Simulation summary

platinum dialuminide (space group Fm-3m) by r²SCAN -> ΔE_f -0.97 eV/atom [measured: formation enthalpy -252 kJ/mol, or -0.8706 eV/atom (quoted from the de Boer and Pretorius compilations)]
trimolybdenum silicide (space group Pm-3n) by PBEsol on r2SCAN geometries -> ΔE_f -0.37 eV/atom [measured: formation enthalpy -125.2 kJ/mol, or -0.3244 eV/atom (298 K, combustion calorimetry)]